Task: estimate the Stillinger-Weber (force field) result for Zn4Te2SSe (space group Amm2) (at a pressure of 4 GPa).
Answer: average volume per atom 24 Å³/atom

Q: What does DFT (PBE) give for TaWMo (space group Fmm2) ((001) biaxial strain, ε = -1.5%)?
A: The average volume per atom is 16 Å³/atom.

Q: What does DFT (PBE) give for MgSnN2 (space group R3m) (at a pressure of 5 GPa)?
A: The average volume per atom is 14 Å³/atom.

Q: What does DFT (PBEsol) give for HfZr3S8 (space group R-3m)?
A: The average volume per atom is 18 Å³/atom.

Task: estimate the MACE-MPA-0 (machine-learned potential) result for Ba2YZn4O8 (space group Cmmm).
Answer: average volume per atom 15 Å³/atom

Q: What does DFT (PBEsol) give for Fe2CoPtNi4 (space group Pmm2)?
A: The average volume per atom is 11 Å³/atom.

Q: What does SevenNet-l3i5 (machine-learned potential) give for Mn (space group Fm-3m)?
A: The average volume per atom is 11 Å³/atom.
When Mn (I-43m) is measured, the volume is 12.20 Å³/atom (diffraction).

Q: What does DFT (PBE) give for DyMnGe3 (space group P63/mmc)?
A: The average volume per atom is 18 Å³/atom.